Simulation summary

According to r2SCAN, PPd$_{8}$Ti$_{2}$ (space group Immm) has a volume of 15.0 Å³/atom.
Experiment gives Mn2O5Sr2 (Pbam) a volume of 12.58 Å³/atom (diffraction). According to r2SCAN+U, Mn$_{2}$O$_{5}$Sr$_{2}$ (space group Cmmm) has a volume of 12.9 Å³/atom.